Simulation summary

SiC (P63/mmc) by PBE => density of states N(E) averaged over approximately E_F ± 0.2 eV 0.117 states/eV per atom
Cr4CN3 (#221) by PBEsol (remark: not the ground state) => density of states N(E) averaged over approximately E_F ± 0.2 eV 0.820 states/eV per atom, VRH shear modulus G 133.9 GPa, Hill Young's modulus E_H 348.8 GPa, second-order elastic constant C44 98.22 GPa, largest local spin magnetic moment μ_spin 1.904 Bohr magnetons, polycrystalline transverse sound velocity 4.508 km/s
CoNiO2 (#166), biaxially strained by -3.6% in the (0001) plane by PBEsol => atomic volume 8.6 Å³ per atom
Zn4Hg2SeSTe4 (#5) by revTPSS (remark: doubtful: it includes the strain energy of another functional's geometry) => formation energy from the elements -0.30 eV atom⁻¹
Fe5Co4Pd (#83), [110] axis strained uniaxially by -2.4% by PBEsol => density of states N(E) averaged over approximately E_F ± 0.2 eV 0.770 states/eV per atom, spin polarization P close to the Fermi level -57.02 %, largest local spin magnetic moment μ_spin 2.737 Bohr magnetons, uniaxial stress (tension positive) -0.576 GPa
open-framework silicon (Si24), biaxially strained by +1.5% in the (100) plane by r2SCAN+rVV10 => theoretical direct gap E_g,dir 0.835 eV; vs experiment: unstrained Si (Cmcm): smallest direct gap = 1.51 eV (single crystal, optical absorption)
AlB2-type TaB2 (P6/mmm) by r2SCAN => formation energy from the elements -0.66 eV atom⁻¹; vs experiment: formation enthalpy = -209.3 kJ/mol (298 K)
Si2CGe (R3m) by LAK => theoretical energy gap 0.00 eV
PbV3Ge4 (#38) by SevenNet-0 (machine-learned potential) (remark: doubtful: it relaxed to a cell whose proportions differ from the given one's by over 8%) => formation energy from the elements 0.15 eV atom⁻¹
InGa3N3As (#156) by GFN1-xTB (tight binding) => second-order elastic constant C44 24.98 GPa, VRH Poisson's ratio 0.327, Vickers hardness (empirical model) 4.639 GPa, longitudinal sound velocity v_l (polycrystalline) 4.620 km/s, polycrystalline transverse sound velocity 2.344 km/s, elastic-constant Debye temperature T_D 308.1 K
Ta2NbN3 (#174) by PBEsol => formation energy from the elements -1.37 eV atom⁻¹
SnZrN2 (Ima2) by PBE => hole eff. mass (directional harmonic avg.) 0.584 mₑ
NbMoTe4 (#187), [11-20] axis strained uniaxially by -3% by rVV10 => lattice parameter along the a axis 3.681 angstrom, lattice parameter c 14.07 angstrom, ρ 7.166 g/cm^3, mean nearest-neighbor separation 2.791 angstrom, min. Nb–1NN distance 2.818 angstrom, distance from Nb to its farthest first-shell neighbor 2.838 angstrom
HfZrGe2O8 (I-4), +2% biaxial strain in the (001) plane by PBE (remark: doubtful) => hole eff. mass (directional harmonic avg.) 0.934 mₑ, ΔE vs. the undeformed cell 10.70 meV per atom
Cu (Fm-3m) by LDA => bulk modulus 189 GPa; vs experiment: bulk modulus = 137 GPa (fcc)
Ga4As3Sb (Pmm2) by r2SCAN => atomic volume 24.2 Å³ per atom
ZrPtS2Se2, two-dimensional crystal, under an in-plane biaxial strain of +0.8% by PBE => hole eff. mass (directional harmonic avg.) 0.807 mₑ, ΔE vs. the undeformed cell 1.110 meV per atom, average in-plane stress σ_2D (+ tensile, − compressive) 0.628 N/m
WMoS2Se2 (#156) by WC => hole eff. mass (directional harmonic avg.) 0.789 mₑ
magnesium niobate (#14) by PBE (remark: doubtful: it includes the strain energy of another functional's geometry) => ΔE relative to the Pbcn configuration 39.07 meV per atom
HfO2 (P42/nmc), +2% uniaxial strain along [001], other dimensions held by HSE06@PBE => theoretical direct gap E_g,dir 6.585 eV; vs experiment: unstrained HfO2 (phase not stated): smallest direct gap = 5.9 eV
Y4As2Se3 (#187) by MACE-MPA-0+D3(BJ) (machine-learned potential) => bulk modulus 51 GPa
KO4Cl (#88) by PBE => theoretical direct gap E_g,dir 5.362 eV; vs experiment: KO4Cl (Pnma): band gap = 6.0 eV (approximate value)
SiGe (#6), biaxially strained by -1% in the (001) plane by PET-OMAD-S (machine-learned potential) => atomic volume 20.9 Å³ per atom
Co3PdTe4 (P2/m), -3.6% biaxial strain in the (100) plane by PBEsol (remark: doubtful) => theoretical energy gap 0.00 eV